Calculated properties

1. Mn2WO7 (P2_1): r2SCAN+U+rVV10 volume 10 Å³/atom
2. manganese bismuth (P4/mmm): r²SCAN largest atomic moment 4.35 μB, magnetisation 0.00 T, size of the spin polarisation at Fermi level 0.00 %, lead of parallel spins over the best other order -108 meV per magnetic atom; vs experimental value: MnBi (P63/mmc): ordered moment = 3.5 μB (single crystal, for Mn, 300 K, single-crystal neutron diffraction), saturation magnetisation = 0.779 T (298 K)